Simulation summary

r2SCAN gives F trapped at a vacancy of Ni in NiAl in Pm-3m (F next to 2 Al) (remark: not checked against measurements) a binding energy of interstitial F to the vacancy (positive if they attract, without zero-point energy) of 2.01 eV and a binding energy of interstitial F to the vacancy (positive if they attract, with zero-point energy) of 2.03 eV. transition-state theory on r2SCAN-D4//PBE0-D3(BJ) gives the gas-phase reaction Si(NEtMe)4 + HF → SiF(NEtMe)3 + HNEtMe (remark: not checked against measurements; the barrier from the reactants' complex may be much higher) a log10 of the rate per molecule in s⁻¹ under 100 Pa of the co-reactant (200 °C) of -1.3, a log10 of the rate per molecule in s⁻¹ under 100 Pa of the co-reactant (300 °C) of -0.8 and a log10 of the rate per molecule in s⁻¹ under 100 Pa of the co-reactant (400 °C) of -0.4. PBEsol ΔSCF on r2SCAN+rVV10 geometries gives an F atom (bonded to Mo, and to Mo of the surface) of intact adsorbed MoF6 on Mo(110)-(2×1)-O (θ = 1/2, 3-fold hollow sites) (coverage = 0.89/nm2) (remark: its lab check passed, but had no case like this; partly dissociated, with a bond stretched by over 18%; at best metastable, as a reacted form is lower; a bond of the surface opens) a core-level F 1s binding energy (from the Fermi level, calibrated to one measured line) of 684.73 eV. r2SCAN+rVV10 gives a surface Hf atom (bonded to 6 O, and to O of the adsorbate; 3.2 Å below the adsorbate-free surface's top heavy atom) beside intact adsorbed SiMe3(OMe) on amorphous HfO2 with 6.7 OH per nm² (coverage 0.84 per nm²) (remark: one small patch, and a learned potential made the glass) a shortest bond length Hf-O of 2.01 Å, a longest bond length Hf-O of 2.27 Å and a bond length Hf-O (to the adsorbate) of 2.39 Å. ωB97M-V//ωB97X-D3(BJ) predicts that the Cu(OH) + Cl⁻ channel of DEA to gaseous CuCl(OH) (remark: not checked against measurements; the double hybrid and the other functionals disagree) has a thermochemical threshold energy at 0 K of -0.48 eV. r2SCAN+rVV10 predicts that a surface W atom (bonded to H and 10 W; level with the adsorbate-free surface's top heavy atom; one of 2 alike) beside intact adsorbed HfCp(NMe2)3 on clean W(110) (coverage = 0.88/nm2) has a bond length W-H of 2.17 Å, a shortest bond length W-W of 2.66 Å and a longest bond length W-W of 3.20 Å. rev-vdW-DF2 on r2SCAN+rVV10 geometries predicts that the reaction Si-N + NH3 → Si-NH2 + H-N of one molecule with one Si-N bond in a-SiBCN (8 at.% H, Si28B24N54C8H10 supercell) (avg. over 3 typical bond sites) (remark: the same calculation in r2SCAN+rVV10 missed its lab check on reaction energies; the glass is a bond-switching model; this glass's gap and easiest reactions may be those of defects; many such bonds gave no path; at some sites the attacked bond doesn't fully break; at some sites the search may have missed a lower form) has a reaction energy (from the free gas and the empty glass, negative if favourable) of 2.61 eV. rev-vdW-DF2//r2SCAN+rVV10 gives acetylacetone (enol) adsorbed on amorphous Al2O3 with 7.2 OH per nm² (1.11 nm² cell) (remark: not checked against measurements; one patch of a glass that a learned potential made; the slab has a lower form) a molecular adsorption energy (negative if bound) of -1.28 eV. HSE06-D3(BJ)//r2SCAN+rVV10 with a CCSD(T) cluster correction predicts that the etch step (*Ge)2(*GeH)Ge(OH) + HCl(g) → (*Ge)2(*GeH)GeCl + H2O(g) (HCl replacing OH) on Ge(100)-(2×1), with one OH and one H on each dimer, and every OH on the same side of the row (at the Ge that starts bonded to O at 1.80, Ge at 2.44, Ge at 2.45 and Ge at 2.52 Å, whose 1.80 Å bond breaks, 1.28 nm² cell) (remark: r2SCAN+rVV10 missed its lab check on barriers; a higher saddle may lie on the way; the saddle covers only a later part of the step; the saddle covers only part of the step) has a reverse barrier (from the adsorbed products) of 0.79 eV. RPBE on rescaled rev-vdW-DF2 geometries gives P in place of one Mo atom 4.6 Å below the Mo/Si-terminated tetragonal MoSi2(110) surface (P relaxes off the site) (remark: the same calculation in rev-vdW-DF2 missed its lab check on pure metals) a substitution energy (P taken from gaseous PH3 minus 3/2 H2, Mo returned to solid Mo) of 4.72 eV. DD-RSH-CAM predicts that B on Al's site in zinc-blende AlAs in F-43m has an only stable charge of 0.00 e. r2SCAN+rVV10 predicts that the reaction Si-O + NH3 → Si-NH2 + H-O of one molecule with one Si-O bond in amorphous Al2SiO5 network (unreacted molecule beside a typical bond of length 1.61 Å, where the Si under attack has 4 O neighbors and the departing O has 1 Si and 1 Al, at 150° to the bond) (remark: a learned potential made the glass; other bonds change too) has a distance from the attacked Si to the leaving O of 1.63 Å, a distance from the attacked Si to the molecule's N of 2.80 Å, a distance from the molecule's N to the transferred H of 1.01 Å and a distance from the leaving O to the transferred H of 2.00 Å. ωB97X-D3(BJ) predicts that gas-phase abstraction from CrO2Cl2 by atomic hydrogen to form CrO2Cl and HCl has a Cr-Cl distance (reacting bond in the first reactant) of 2.11 Å, a Cr-Cl Mayer bond order (reacting bond in the first reactant) of 1.05 and a Hirshfeld charge on the Cr in the first reactant of 0.70 e. rev-vdW-DF2 gives a (10-13)-oriented surface of VSi2 (vanadium disilicide) in P6222 (outer planes as cut: Si/Si2/V/Si2 at depths of 0.0/0.3/0.6/0.9 Å) (remark: not checked against measurements) a work function of 4.86 eV. When VSi2 (P6422) is measured, the work function is 4.63 eV (photoemission in ultrahigh vacuum). rev-vdW-DF2 predicts that B2 adsorbed on the (111) facet of CoSi2 with Si as the terminating layer has a shortest bond from adsorbate B to surface Si of 1.92 Å, a shortest bond from adsorbate B to surface Co of 1.99 Å and a B-B bond length within the adsorbate of 1.61 Å. r2SCAN predicts that a Ga atom (bonded to 5 O at 1.82 to 2.32 Å) in amorphous form of Ga2O3 (defect-free, melt-quenched sample 4) (remark: such values missed their lab check; a learned potential made the glass) has a quadrupole coupling C_Q of ⁷¹Ga of -24.3 MHz and a field-gradient asymmetry η of 0.54. r2SCAN+rVV10 gives the reaction [C4H7O2]* + HfCl4 → Cl* + [C4H7O2]HfCl3 at a full inhibitor layer of butanoic acid (bound by nPrCOOH + NH2* → C4H7O2* + NH3; 4.3 per nm²) on amorphous Si3N4 with 4.3 NH2 and 4.3 NH per nm² (1.16 nm² cell) (remark: not checked against measurements; a higher saddle may lie on the way; an unconfirmed saddle; its edge-sharing tetrahedra may be unusually reactive; one patch of a glass that a learned potential made; the slab has a lower form) a transition-state energy (relative to the separated reactants) of 1.74 eV and an activation barrier (from the adsorbed state) of 2.94 eV. r2SCAN + SOC + Boltzmann transport gives Heusler MgNi2In in Fm-3m (remark: the same calculation in r2SCAN missed its lab check) an electron mean free path at 295 K, as ρλ over the phonon-limited resistivity of 11.6 nm and a current-weighted electron mean free path at 295 K of 15.4 nm. scalar-relativistic r2SCAN gives a neutral Tc atom interacting with a neutral Bi atom in vacuum (lab energies for Tc on stationary Bi, classical scattering off the repulsive wall of the lowest electronic state found) (remark: not checked against measurements) a nuclear stopping cross section (at 147 eV) of 373 eV Å², a nuclear stopping cross section (at 441 eV) of 719 eV Å², a nuclear stopping cross section (at 1468 eV) of 1360 eV Å² and a nuclear stopping cross section (at 4405 eV) of 2290 eV Å². PBE0-D3(BJ)//ωB97X-D3(BJ) gives Br atom elimination from CrO2Br upon gas-phase electron capture to leave the CrO2⁻ anion (remark: not checked against measurements) a thermochemical threshold energy at 0 K of 0.42 eV. HSE06 ΔSCF predicts that an O atom (bonded to 1 H at 1.00 Å, 1 Zn at 2.11 Å and 2 In at 2.17 to 2.21 Å; bonded to the added H; 7.3 Å into the amorphous In3GaZn2O8 from the interface) at an O vacancy with added 2 H (charge +2; 6.0 Å into the amorphous In3GaZn2O8 from the interface) in a stack of amorphous Al2O3 on amorphous In3GaZn2O8 (remark: atoms' shifts narrowly missed their lab check; one small model of the interface; includes a wider rearrangement of the stack; the passivant doesn't stay bonded at the defect) has a core-level O 1s binding-energy shift (relative to the mean line inside the amorphous In3GaZn2O8 without the defect) of 1.76 eV. r2SCAN+rVV10 gives the reaction O-H* + Zr(NMe2)4 → O-Zr(NMe2)3* + HNMe2 (Zr(NMe2)4 = tetrakis(dimethylamido)zirconium) on hydroxylated monoclinic ZrO2 (-111) surface with a bridging OH density of 4.5 nm⁻² (1.33 nm² of surface per supercell) (remark: this method missed its lab check on barriers; a lower path may exist) a transition-state energy (relative to the separated reactants) of -2.58 eV. HSE06 gives the Si(i) defect in ordered In0.125Al0.875N in Cm (ordered alloy) (remark: a lower state may be missing; the guest may have taken a host atom's site; this method missed its lab check) a highest stable charge of 4 e. rev-vdW-DF2//r2SCAN+rVV10 gives the reaction Ni(SCH3)2* → Ni vacancy + Ni(SCH3)2(g) at a top Ni atom (originally bonded to 5 Cl) on NiCl2 (10-14) surface (periodic surface cell, 1.44 nm² in area) (remark: not checked against measurements; another spin state is close in energy; its electronic state is in doubt) a desorption energy of the etch product of 3.60 eV. r2SCAN gives the 90 O atoms in In-Zn-O in the amorphous phase (In:Zn at. ratio 1:1) (defect-free, melt-quenched sample 4) (remark: not checked against measurements; a learned potential made the glass) a mean initial-state O 1s binding-energy shift (of the 5 bonded to 1 In and 2 Zn, relative to the mean of all) of -0.37 eV and a mean initial-state O 1s binding-energy shift (of the 16 bonded to 1 In and 3 Zn, relative to the mean of all) of 0.13 eV. ωB97M-V//ωB97X-D3(BJ) gives the gas-phase dissociation PdCl2(PMe3)⁻ → PdCl(PMe3)⁻ + Cl (remark: not checked against measurements) a dissociation energy at 0 K of 3.09 eV. r2SCAN+rVV10 predicts that the reaction Si-C + HF → Si-F + H-C of one molecule with one Si-C bond in hydrogenated amorphous silicon carbon nitride (SiCN:H) with 21 at.% H (model composition Si46N32C26H28) (attack at Si bearing 1 N and 3 C, at one 1.96 Å bond selected for a low-energy TS, leaving C attached to 4 Si with its other bonds at 85°, 110° and 132° to this one) (remark: barely checked against measurements; the glass is a bond-switching model; this glass's gap and easiest reactions may be those of defects; probably about 0.2 eV too low, to judge by coupled cluster on molecules) has a transition-state energy (relative to the free gas and the empty glass) of 0.17 eV and an activation barrier (from the molecule's lowest state beside the bond) of 0.96 eV. r2SCAN + transition-state theory with a kT/h prefactor gives a single oxygen vacancy near the interface between (100)-oriented orthorhombic Hf0.5Zr0.5O2 and the amorphous SiO2 beneath it (0.3 Å into the orthorhombic Hf0.5Zr0.5O2 from interface 1, total charge 0, reaction: the O vacancy + H2 → 2 H on its cations) (remark: one path at one site in one model; the bonds that change differ from those named; the reactants have a lower arrangement; not checked against measurements) a log10 of the zero-point-corrected forward rate per second (at 125 °C) of 2.1 and a log10 of the zero-point-corrected forward rate per second (at 400 °C) of 6.8. HSE06 predicts that the In(Hf) defect in zircon-type hafnium orthosilicate (remark: this charge state isn't settled) has a distance from the In atom to its nearest neighbour, O (charge +1) of 2.07 Å, a displacement of the In atom from the lattice site (charge +1) of 0.26 Å, a distance from the In atom to its nearest neighbour, O (charge -1) of 2.15 Å, a displacement of the In atom from the lattice site (charge -1) of 0.00 Å, a distance from the In atom to its nearest neighbour, O (charge -3) of 2.15 Å and a displacement of the In atom from the lattice site (charge -3) of 0.16 Å. RPBE predicts that interstitial F in Nb in Im-3m (in the lowest form on its migration path) (remark: the same calculation in PBEsol missed its lab check) has a lowest principal value of the elastic dipole (positive if it expands the crystal) of 10.4 eV, a middle principal value of the elastic dipole (positive if it expands the crystal) of 10.4 eV and a highest principal value of the elastic dipole (positive if it expands the crystal) of 15.7 eV. r2SCAN+rVV10 predicts that HF-adsorbed fluorinated rutile TiO2(110) (rearranged, terminal + bridging F, 1.7 HF/nm²) (periodic surface cell, 1.15 nm² in area) (remark: a rebuilt layer, which a real surface needn't reach; from a provisional projection; sensitive to the slab's thickness) has a mean ICOHP of the intact back bonds to F, O before the modification (lifted surface Ti bonded to 1 F of the added atoms) of -3.60 eV and a mean ICOHP of the intact back bonds to F, O after the modification (lifted surface Ti bonded to 1 F of the added atoms) of -3.49 eV. ωB97M-V//ωB97X-D3(BJ) gives the fragmentation of gas-phase In(SH)2⁺ to SH⁺ and neutral In(SH) (remark: not checked against measurements) a dissociation energy at 0 K of 4.65 eV.